DFT (r2SCAN) gives the (001) surface of Ni2SnP (Pnma) (ending in Ni (out of 4 Ni) over SnP, 3 Ni (out of 4 Ni) and SnP) an E_surf of 1.5 J/m^2. DFT (r2SCAN) predicts that the (10-10) hexagonal As4MgRh6 surface (P-6m2, hexagonal) (terminated by half a plane of Mg over 2 Rh) has a vacuum work function of 4.2 eV. r2SCAN+rVV10 with HSE06 band edges gives Na on Ba's site in rock-salt BaTe (Fm-3m) (remark: further charges may be stable) a number of unpaired electrons in the 0 charge state of 1 and a number of unpaired electrons in the -1 charge state of 0.00. DFT (r2SCAN) gives the (100) tetragonal Ni2SnTm2 surface (P4/mbm, tetragonal) (terminated by Tm over Ni) an E_surf of 1.5 J/m^2. hybrid DFT (HSE06) predicts that the V_Ge–H_i center in quartz-type GeO2 (remark: v_Ge–H_i can rearrange into a lower defect; v_Ge can rearrange into a lower defect) has a binding energy Eb (> 0 is attractive) for Fermi level in the middle of the gap of 1.96 eV and a binding energy Eb (> 0 is attractive) for neutral defects of 4.38 eV. hybrid DFT (HSE06) predicts that the V_B–H_i center in hexagonal BN has a magnetic moment (q = 0) of 2 μB, a magnetic moment (q = -1) of 1 μB and a magnetic moment (q = -2) of 0 μB. hybrid DFT (HSE06) predicts that a randomly mixed alloy of CuIn0.25Al0.75Te2 (I-42d, tetragonal) has a calculated electronic band gap Eg with SOC included of 1.70 eV and a calculated Eg bowing factor of 0.55 eV. r2SCAN+rVV10 with HSE06 band edges gives the N_S defect in monoclinic HfS3 (P21/m, monoclinic) (2e site at (0.62, 0.25, 0.83), most favorable growth conditions for the defect) a defect formation energy with EF halfway between the VBM and CBM of 2.60 eV. r2SCAN+rVV10 with HSE06 band edges gives the V_Si defect in orthorhombic PSi (Wyck. 4a, frac. coords. 0 0.2 0.44) (remark: further charges may be stable) a number of unpaired electrons in the 0 charge state of 0.00, a number of unpaired electrons in the -1 charge state of 1 and a number of unpaired electrons in the -2 charge state of 0.00. DFT (r2SCAN) gives the (101) tetragonal NaNdO2 surface (I41/amd, tetragonal) (terminated by Na over O) (remark: 4f levels left out) an energy separation of unfilled surface states below the conduction-band bottom of 0.35 eV and a direction-averaged surface stress (tensile positive) of 0.3 N/m. r2SCAN with HSE06 band edges gives the Ta_i defect in wolframite-type InO4Ta (in the growth limit that most favours this defect) (remark: further charges may be stable) a defect formation energy at the valence band maximum (q = -1) of 12.17 eV. r2SCAN+rVV10 predicts that rhombohedral BrHILa (R3m, rhombohedral) has a calculated Eg (1L) of 3.74 eV, a calculated Eg,dir (monolayer) of 3.80 eV and a calculated monolayer bandgap with SOC of 3.51 eV. DFT (r2SCAN) predicts that the (211) spinel N4Sn3 surface (Fd-3m, cubic) (terminated by half a plane of Sn2N4 over N, from the bulk band edges) has an ionization potential (IP) of 6.3 eV. Measurements on N4Sn3 (Fd-3m) find an ionisation energy of 5.9 eV (film). DFT (r2SCAN) gives the neutral V_Sr defect in tetragonal Ag2Si2Sr (I4/mmm, tetragonal) (Sr-rich growth conditions) a formation enthalpy of 4.0 eV. r2SCAN+rVV10 gives the (0001) rhombohedral GeSbTe3 surface (R-3, rhombohedral) (terminated by 3 Te over Ge) a cleavage energy per unit area of 19.3 meV Å⁻² and a direction-averaged surface stress (tensile positive) of 0.1 N/m. r2SCAN+rVV10 gives the (10-1) triclinic Se9Ti2 surface (P-1, triclinic) (terminated by Se over Se and Se, from the bulk band edges) a CBM depth below vacuum of 4.6 eV.